DFT results

Task: estimate the r2SCAN result for monoclinic In<sub>2</sub>ZnSiN<sub>4</sub> (Pm) (remark: without LO-TO splitting).
Answer: ω<sub>max</sub>(Γ) 810 cm-1

Q: What does HSE12s give for chalcopyrite zinc silicon phosphide (I-42d) (uniaxially strained by -1% along [110])?
A: The volume per atom is 19.0 Å³/atom.

Task: estimate the r2SCAN result for trigonal CsGeSbI<sub>6</sub> (P312) (under 3 GPa pressure).
Answer: volume per atom 41.3 Å³/atom

Q: What does PBEsol give for monoclinic RbCdIrBr<sub>4</sub>Cl<sub>2</sub> (C2) (remark: without LO-TO splitting)?
A: The ω<sub>max</sub>(Γ) is 320 cm-1.

Task: estimate the SCAN+rVV10 result for chalcopyrite cadmium germanium phosphide (I-42d) (biaxial ε<sub>∥</sub> = -0.5%, (001) plane).
Answer: volume per atom 22.1 Å³/atom
Experiment gives unstrained CdGeP2 (I-42d) a volume of 22.15 Å³/atom (diffraction).

Q: What does OFR2 give for Ag2Ga2S3Te (C2)?
A: The electron effective mass m* is 0.13 mₑ.

Task: estimate the PBEsol result for monoclinic SrSn<sub>2</sub>Br<sub>5</sub>Cl (Cm).
Answer: Voigt–Reuss–Hill shear modulus 7.37 GPa, Young's modulus (Voigt–Reuss–Hill average) 19.48 GPa, ν<sub>H</sub> 0.321, longitudinal acoustic velocity (polycrystalline average) 2.549 km s⁻¹ and S-wave velocity of the polycrystalline material 1.308 km s⁻¹

Q: What does PBEsol give for tetragonal Mn<sub>2</sub>AlGe (I4mm) (uniaxially strained by +1% along [110])?
A: The volume per atom is 13.2 Å³/atom.